Simulation summary

We ran hybrid DFT (HSE06) on a (100) slab of ordered Zr0.5Hf0.5Se2 (#119) (10.5 Å slab) and found that its electron affinity is 5.1 eV.
When a 2D form of WSSe (#164) (3 layers thick) is calculated with rev-vdW-DF2, the mean electron effective mass is 0.58 electron masses.
When D03 TaW3 is calculated with DFT (LDA), the volume is 16 Å³ per atom.
We ran DFT (LDA) on a (001) slab of In (indium) (#139) (11.3 Å slab) (remark: doubtful: it includes the strain energy of another functional's geometry) and found that its surface energy is 0.6 J/m². In experiments on In (I4/mmm), the mean surface energy is 0.63 J/m² (generally measured just below the melting point).
We ran PBE+D3 on the point defect V_Mg^{0} in rutile-type magnesium fluoride (biaxially strained by +1.5% in the (001) plane, cell of 24 atoms) and found that its net spin moment of the cell is 2 μB and its largest spin moment on one atom is 0.292 μB.
When a neutral S vacancy in galena (PbS) (Fm-3m) (32-atom cell, Pb-rich) is calculated with DFT-PBEsol (remark: doubtful: it includes the strain energy of another functional's geometry), the formation energy is 1.2 eV.
When a (100)-oriented film of TaW (thickness ≈ 8 Å, Nb substituted for the outermost Ta) is calculated with DFT-PBE, the work function is 3.9 eV.
We ran DFT (r2SCAN) on a (110) slab of RuIrSi2 (#123) (14.8 Å slab) and found that its theoretical band gap is 0.0 eV.
We ran MACE-MPA-0 (machine-learned potential) on Cl substituting for O (site 4 of 5) in La2Si2O7 (P21/m) (1 in 28) and found that its substitution energy is 3.4 eV.
When the (11-20) surface of θ-TaN (P-6m2) (7.3 Å film) is calculated with DFT (r2SCAN), the density of states within about 0.2 eV of the Fermi level is 0.487 states/eV per atom.
When MnP-type nickel monosilicide (#62) is calculated with DFT-PBE, the volume is 12 Å³ per atom. When NiSi (Pnma) is measured, the volume is 12.10 Å³/atom (diffraction).
When a (100) slab of GeSc2Se2Te2 (#44) (5.6 Å slab) is calculated with DFT-PBEsol, the electron affinity is 4.2 eV.
We ran DFT-PBEsol on the point defect In_Si (site 4 of 4) in Ir2PtPdSi4 (#6) (In doping level: 6.25%) and found that its lattice constant a is 5.470 Å, its lattice constant b is 3.499 Å, its lattice constant c is 6.123 Å, its mean distance from the doped site to its 8 nearest neighbours is 2.698 Å and its change in volume per atom is 1.783 %.
We ran SevenNet-l3i5 (machine-learned potential) on FeO (iron(II) oxide) (#131) (remark: not the ground state) and found that its volume is 13 Å³ per atom. As measured, FeO (R-3m) has a volume of 10.07 Å³/atom (8 K, diffraction).
When the (10-10) surface of Ta2NbC3 (P-3m1) (10.9 Å film) is calculated with PET-OMat-S (machine-learned potential), the surface energy is 3.0 J/m².
When the point defect Sc_Hf in ordered Hf0.25Ti0.75Si (#6) (1/4 substitution) is calculated with PET-OMAD-S (machine-learned potential), the substitution energy is 0.1 eV.
When a (10-10) slab of wurtzite magnesium telluride (#186) (16.0 Å slab) is calculated with DFT (LDA), the theoretical smallest direct gap is 2.214 eV. Experiment gives bulk MgTe (β, wurtzite, P63mc) a band gap of 3.49 eV (direct).
We ran PET-OMAD-S (machine-learned potential) on Cu3Au-type Au3Li and found that its formation energy is -0.4 eV per atom.
When a (0001) slab of ordered In0.25Al0.75 (#194) (10.3 Å slab) is calculated with AM05, the work function is 4.0 eV.
When I-gold(I) bromide (#141) is calculated with DFT-PBEsol, the density is 8.243 g/cm³, the mean distance to the nearest neighbour is 2.407 Å, the lattice constant a is 7.052 Å, the lattice constant c is 8.971 Å and the mean distance from Br to its 2 nearest neighbours is 2.407 Å. Experiment gives it a = 6.94, c = 9.252 Å (diffraction). Experiment gives AuBr (phase not stated) a density of 7.9 g/cm³.
When a (110) slab of rock-salt terbium monoselenide (#225) (4.1 Å slab) is calculated with DFT-PBEsol, the net magnetic moment is 2.8 μB per atom.
We ran PET-OMAD-S+D3(BJ) (machine-learned potential) on InN (indium nitride) (#216) and found that its volume is 15 Å³ per atom. Experimentally, InN (P63mc) has a volume of 15.39 Å³/atom (diffraction).
When post-perovskite sodium magnesium fluoride is calculated with DFT-PBEsol, the static dielectric constant is 6.
When Zr2CoNiIn (#65) is calculated with PET-OMat-S (machine-learned potential), the formation energy is -0.5 eV per atom.